{"compound": "Nb", "system": "under an applied pressure of 9 GPa", "method": "PBEsol", "calculated energy gap [eV]": 0.00, "experiment": "Nb (Im-3m) at ambient pressure: band gap = 0 eV (a metal, no gap)"}
{"compound": "AlGaO3", "space_group": "R-3, no. 148", "system": "biaxially strained by +1.2% in the (10-10) plane", "method": "MACE-MPA-0 (machine-learned potential)", "strain-induced change in total energy [meV/atom]": 3.296, "average in-plane stress (σxx + σyy)/2 (tensile > 0) [GPa]": 4.662}
{"compound": "TiSiC2", "space_group": "P63mc", "method": "PBE", "conduction-band effective mass [mₑ]": 0.70}
{"compound": "Pt4Ni2Ge3", "space_group": "Amm2", "method": "PBE", "remark": "doubtful", "near-Fermi-level density of states (DOS, window half-width ≈ 0.2 eV) [states/eV per atom]": 0.274}
{"compound": "InAl5N5Sb", "space_group": "P3m1", "method": "rVV10", "heat of formation [eV atom⁻¹]": -0.91}
{"compound": "1T-HfSe2", "space_group": "P-3m1", "system": "-1.5% biaxial strain in the (0001) plane", "method": "optB88-vdW", "remark": "without LO-TO splitting", "top zone-centre optical mode [1/cm]": 219}
{"compound": "WSSe", "system": "sheet", "method": "SCAN", "remark": "without LO-TO splitting", "top zone-centre optical mode [1/cm]": 424}
{"compound": "PdPtRb4F12", "space_group": "R-3m, no. 166", "method": "PBE", "lattice parameter a [Å]": 6.240, "c-axis lattice parameter [Å]": 30.57, "D_calc [g/cm^3]": 4.210, "avg. NN distance rNN [Å]": 2.218, "minimum first-shell coordination distance d_min of F [Å]": 1.949, "distance from F to its farthest first-shell neighbor [Å]": 1.968}
{"compound": "AlCoNiTi", "space_group": "P4mm, no. 99", "method": "PBE", "magnetic moment per atom [μB per atom]": 0.21}
{"compound": "Nb3AsP2", "space_group": "Cm", "system": "Cm order with 42% unlike pairs", "method": "PBE", "D_calc [g/cm^3]": 6.955, "avg. NN distance rNN [Å]": 2.551, "lattice parameter a [Å]": 12.02, "lattice parameter b [Å]": 3.400, "c-axis lattice parameter [Å]": 10.12, "∠(a, c) of the conventional cell [degrees]": 106.3}
{"compound": "ordered Bi2S0.5Se0.5Te2", "space_group": "C2/m, no. 12", "system": "under an applied pressure of 6 GPa", "method": "LDA", "cell volume per atom [A^3/atom]": 28.0}
{"compound": "HfSrSb2Te2", "space_group": "P4mm, no. 99", "method": "PBEsol", "heat of formation [eV atom⁻¹]": -0.76}
{"compound": "NdBC", "space_group": "I4mm", "method": "PBEsol", "heat of formation [eV atom⁻¹]": 0.21}
{"compound": "MnTlCs2Cl6", "space_group": "Fm-3m, no. 225", "method": "revPBE", "magnetic moment per atom [μB per atom]": 0.40}
{"compound": "Hf2CN", "space_group": "Pm, no. 6", "method": "PBE", "calculated energy gap [eV]": 0.00}
{"compound": "ZrSe2", "space_group": "P4_2/nmc, no. 137", "method": "LDA", "remark": "doubtful: it includes the strain energy of another functional's geometry", "heat of formation [eV atom⁻¹]": -1.13}
{"compound": "ordered CsPbBr1.5I1.5", "space_group": "Pmmm, no. 47", "method": "PET-OMat-S (machine-learned potential)", "bulk modulus B0 [GPa]": 17}
{"compound": "Al5Cu3Pt2", "space_group": "P4/mmm, no. 123", "system": "biaxially strained by -0.75% in the (001) plane", "method": "PET-OMat-S (machine-learned potential)", "strain-induced change in total energy [meV/atom]": 0.549, "average in-plane stress (σxx + σyy)/2 (tensile > 0) [GPa]": -0.811}
{"compound": "ZnBaAsF", "space_group": "P4/nmm, no. 129", "method": "PET-MAD-S 1.6+D3(BJ) (machine-learned potential)", "elastic stiffness c44 [GPa]": 37.11, "isotropic Poisson ratio (VRH)": 0.255, "longitudinal wave velocity of the polycrystalline aggregate [km s⁻¹]": 4.034, "polycrystalline shear wave velocity [km s⁻¹]": 2.313, "θD from elastic constants [K]": 277.0, "experiment": "Debye temperature = 292 K (polycrystal, calorimetric, T^3 term of the low-temperature specific heat)"}
{"compound": "ErNi4Au", "space_group": "F-43m", "method": "r²SCAN", "near-Fermi-level density of states (DOS, window half-width ≈ 0.2 eV) [states/eV per atom]": 1.560, "spin polarisation of the electronic states near the Fermi level [%]": -81.94, "maximum local spin moment [μB]": 2.766}
{"compound": "Ga", "space_group": "Cmce, no. 64", "system": "biaxially strained by +2.4% in the (100) plane", "method": "PBEsol", "cell volume per atom [A^3/atom]": 19.8, "experiment": "unstrained Ga (Cmce): volume = 19.47 Å³/atom (diffraction)"}
{"compound": "ordered SnS0.5Se0.5", "system": "free-standing 2D crystal, -1.2% uniaxial strain along the shortest lattice vector", "method": "PET-OMAD-S (machine-learned potential)", "lowest Γ-point phonon frequency excluding acoustic modes (imaginary reported as negative) [1/cm]": -61.55}
{"compound": "Co3Rh", "space_group": "P-6m2, no. 187", "system": "under an applied pressure of 20 GPa", "method": "PBEsol", "cell volume per atom [A^3/atom]": 10.6}
{"compound": "TaLaSn2O6", "space_group": "C2/m, no. 12", "method": "MACE-MPA-0+D3(BJ) (machine-learned potential)", "remark": "without LO-TO splitting", "top zone-centre optical mode [1/cm]": 750}
{"compound": "PtNi3SeTe3", "space_group": "P3m1, no. 156", "method": "SevenNet-0 (machine-learned potential)", "lowest Γ-point phonon frequency excluding acoustic modes (imaginary reported as negative) [1/cm]": -32.59}
{"compound": "AlVAs2Br2", "space_group": "I-4m2", "system": "+2% biaxial strain in the (001) plane", "method": "MACE-MPA-0 (machine-learned potential)", "strain-induced change in total energy [meV/atom]": 6.721, "average in-plane stress (σxx + σyy)/2 (tensile > 0) [GPa]": 2.205}
{"compound": "CuAu-ordered GaP0.5As0.5", "method": "PET-OMAD-S+D3(BJ) (machine-learned potential)", "cell volume per atom [A^3/atom]": 20.7}
{"compound": "Hf3V2", "space_group": "P3m1", "method": "PBEsol", "calculated energy gap [eV]": 0.00}
{"compound": "MoTl2O6", "space_group": "P-31m, no. 162", "method": "PBEsol", "conduction-band effective mass [mₑ]": 0.39}
{"compound": "SnIn3Au4", "space_group": "Pmm2, no. 25", "system": "-3.6% [001] uniaxial strain", "method": "PBE", "remark": "doubtful", "strain-induced change in total energy [meV/atom]": 4.578}
{"compound": "Ga2InYO6", "space_group": "R3, no. 146", "system": "under biaxial strain of +3% in the (10-10) plane, other dimensions fixed", "method": "PBE", "strain-induced change in total energy [meV/atom]": 20.82, "average in-plane stress (σxx + σyy)/2 (tensile > 0) [GPa]": 8.874}
{"compound": "Co3VCa6O12", "space_group": "C2, no. 5", "method": "r²SCAN", "maximum local spin moment [μB]": 2.630}